{"compound": "Cs2SnF2Br2Cl2", "space_group": "Fmmm", "method": "hybrid DFT (HSE06)", "ΔE_f [eV/atom]": -1.94}
{"compound": "B-Ta2O5", "space_group": "C2/c, #15", "method": "r2SCAN0", "calculated E_g^dir [eV]": 5.925, "measured": "Ta2O5 (Amm2): band gap 4.0 eV (powder, diffuse reflectance)"}
{"compound": "triclinic C8H10N14O4", "space_group": "P-1, #2", "system": "(001)-plane biaxial strain: +2%", "method": "r2SCAN+D4", "volume [Å³/atom]": 10.0, "measured": "unstrained C8H10N14O4 (P-1): volume 9.96 Å³/atom (150 K, diffraction)"}
{"compound": "orthorhombic TaNb2Cr4Mo", "space_group": "Pmmm, #47", "method": "MACE-MPA-0 (machine-learned potential)", "ΔE_f [eV/atom]": 0.14}
{"compound": "tetragonal CaFe2Si2", "space_group": "I4/mmm, #139", "system": "-2% [001] uniaxial strain", "method": "PBEsol+SOC", "magnetic moment [Bohr magnetons per atom]": 0.20}
{"compound": "monoclinic BaSrLaTaO6", "space_group": "Cm, #8", "method": "mBJ", "calculated bandgap energy [eV]": 4.97}
{"compound": "monoclinic C2I4O2Pt2", "space_group": "C2/c, #15", "system": "at 2 GPa", "method": "r2SCAN0", "calculated E_g^dir [eV]": 3.407}
{"compound": "rhombohedral Sb2Se2Te", "space_group": "R3m, #160", "system": "+0.75% [11-20]/[1-100] shear strain", "method": "HSE06+D3", "average nearest-neighbor distance ⟨d_NN⟩ [Å]": 2.883, "shortest bond length from Sb to its first coordination sphere [Å]": 2.786, "longest Sb bond length in the first coordination shell [Å]": 3.001}